First-principles data

| formula | symmetry | system | functional | remark | result | measured |
|---|---|---|---|---|---|---|
| CdS | P63mc | - | r2SCAN meta-GGA | - | average volume per atom 25 Å³ per atom | CdS (F-43m): volume = 24.81 Å³/atom (diffraction) |
| trigonal Al3P2Sb | P3m1, no. 156 | - | r2SCAN+D3(BJ) | - | calculated lowest direct bandgap 1.208 eV | - |
| trigonal ordered Mg0.25Cd0.25Zn0.5O | P3m1, no. 156 | +2% biaxial strain in the (11-20) plane, other dimensions held | DFT (PBE) | - | reciprocal of the direction-averaged inverse hole effective mass 0.715 m_e | - |
| cubic YCo4P12 | Im-3, no. 204 | - | DFT (PBE) | - | average volume per atom 14 Å³ per atom | - |
| rhombohedral Mg2TiGeO6 | R3, no. 146 | -0.5% uniaxial strain along [0001] | DFT-LDA | - | CBM effective mass 1.39 m_e | - |
| NaCl-type lanthanum monosulphide | - | - | DFT-LDA | - | average volume per atom 24 Å³ per atom | volume = 24.24 Å³/atom (diffraction) |
| orthorhombic Sr2PbHfO6 | Pmm2, no. 25 | - | MACE-MPA-0 (machine-learned potential) | without LO-TO splitting | ω_max(Γ) 695 cm⁻¹ | - |
| orthorhombic ordered In0.5Ga0.5P | Pmn2_1, no. 31 | Pm order with 50% unlike pairs | SevenNet-0+D3(BJ) (machine-learned potential) | - | ΔE vs. P3m1 order -12.42 meV atom⁻¹ | - |
| InAl2BN4 | Amm2 | - | MACE-MPA-0+D3(BJ) (machine-learned potential) | - | ΔH_f -0.2 eV/atom | - |
| hexagonal Mg2ZnO3 | P-6m2, no. 187 | -1% biaxial strain in the (0001) plane | DFT (PBE) | - | reciprocal of the direction-averaged inverse hole effective mass 1.722 m_e; E(ε) − E(0) 1.846 meV atom⁻¹; direction-averaged in-plane stress σ_ip (positive for tension) -2.399 GPa | - |
| Ta2O5 | Pmm2 | -1% biaxial strain in the (001) plane | DFT (PBE) | - | unit cell dimension a 3.827 angstrom; lattice constant b 7.342 angstrom; unit-cell edge length c 6.272 angstrom; crystal density 8.326 g/cm^3; mean distance to the closest neighbouring atom 1.938 angstrom; shortest Ta–X distance (X in the first shell) 1.925 angstrom | unstrained Ta2O5 (phase not stated): density = 8.02 g/cm³ |
| tetragonal ordered Zr0.5Ti0.5Se2 | P-4m2, no. 115 | - | DFT (PBEsol) | - | ΔH_f -0.9 eV/atom | - |
| trigonal Zr2TiO6 | P-3m1, no. 164 | - | DFT-LDA | - | ΔH_f -3.6 eV/atom | - |
| half-Heusler TaFeSb | F-43m | - | WC | - | lowest optical-branch frequency at the BZ center (negative for an imaginary mode) 183.2 cm⁻¹ | - |
| rhombohedral lanthanum yttriate | R-3c, no. 167 | at 3 GPa | DFT (PBEsol) | - | CBM effective mass 0.64 m_e | - |
| cubic perovskite barium tin oxide | - | - | r2SCAN meta-GGA | - | average volume per atom 14 Å³ per atom | volume = 13.87 Å³/atom (diffraction) |
| orthorhombic RbV2O5 | Pmmn, no. 59 | - | DFT (PBE) | doubtful | reciprocal of the direction-averaged inverse hole effective mass 4.625 m_e | - |
| orthorhombic Bi4O4TeSe | Cmmm, no. 65 | -1% uniaxial strain along [010] | r2SCAN meta-GGA | - | unit cell dimension a 5.593 angstrom; lattice constant b 12.43 angstrom; unit-cell edge length c 5.594 angstrom; crystal density 9.448 g/cm^3; mean distance to the closest neighbouring atom 2.538 angstrom; shortest Te–X distance (X in the first shell) 3.364 angstrom | - |
| trigonal ordered Hg0.5Zn0.5S0.5Te0.5 | P3m1, no. 156 | - | Stillinger-Weber (force field) | - | average volume per atom 26 Å³ per atom | - |
| monoclinic MoTiSe3Te | P2_1/m, no. 11 | on the lattice of HfTiSe3Te | revPBE | - | N(E) within ~0.4 eV of E_F 0.433 states/eV per atom | - |
| rhombohedral Sc2InBN4 | R-3m, no. 166 | - | PET-OMAD-S (machine-learned potential) | - | lowest optical-branch frequency at the BZ center (negative for an imaginary mode) -508.0 cm⁻¹ | - |
| monoclinic ordered Cs1.5K0.5AgSb | Pm, no. 6 | +1.5% biaxial strain in the (001) plane | PET-MAD-S 1.6 (machine-learned potential) | - | average volume per atom 40 Å³ per atom | - |
| monoclinic ordered TaWS2.5Se1.5 | Cm, no. 8 | +4.5% biaxial strain in the (100) plane | optB88-vdW | - | N(E) within ~0.4 eV of E_F 0.396 states/eV per atom; E(ε) − E(0) 57.73 meV atom⁻¹; direction-averaged in-plane stress σ_ip (positive for tension) 9.437 GPa | - |
| H2NiO2 | P-3m1 | -0.75% biaxial strain in the (0001) plane | vdW-DF-C09 | - | lowest optical-branch frequency at the BZ center (negative for an imaginary mode) 332.7 cm⁻¹ | - |
| Cd2AsI | R-3m | - | DFT (PBEsol) | - | N(E) within ~0.2 eV of E_F 0.246 states/eV per atom; Fermi-surface average of v_F 5.828 10⁵ m/s | - |
| rhombohedral ordered Hf0.5Zr0.5C | R-3m, no. 166 | -1% biaxial strain in the (0001) plane | DFT (PBEsol) | - | N(E) within ~0.2 eV of E_F 0.153 states/eV per atom; Fermi-surface average of v_F 5.745 10⁵ m/s; E(ε) − E(0) 4.109 meV atom⁻¹; direction-averaged in-plane stress σ_ip (positive for tension) -5.373 GPa | - |
| rhombohedral H2ZrTeO6 | R-3, no. 148 | at 8 GPa | PET-MAD-S 1.6 (machine-learned potential) | - | average volume per atom 9 Å³ per atom | - |
| tetragonal LuBa2Cu3O6 | P4/mmm, no. 123 | -2.4% biaxial strain in the (001) plane, other dimensions held | DFT (PBEsol) | doubtful: the average over energy may be far from the value at the Fermi level itself, and can even change the other way | N(E) within ~0.4 eV of E_F 0.262 states/eV per atom | - |
| orthorhombic ordered InSbSe1.5Te1.5 | Imm2, no. 44 | - | PET-MAD-S 1.6 (machine-learned potential) | - | average volume per atom 28 Å³ per atom | - |
| tetragonal Cu4VO4 | I-4, no. 82 | - | DFT (PBEsol) | - | N(E) within ~0.2 eV of E_F 0.522 states/eV per atom | - |
| orthorhombic LiZrNbCo | Pmm2, no. 25 | - | r2SCAN meta-GGA | - | N(E) within ~0.2 eV of E_F 0.862 states/eV per atom | - |
| TiSi | Cmmm | - | DFT (PBEsol) | - | ΔH_f -0.6 eV/atom | TiSi (Pnma): formation enthalpy = -159 kJ/mol |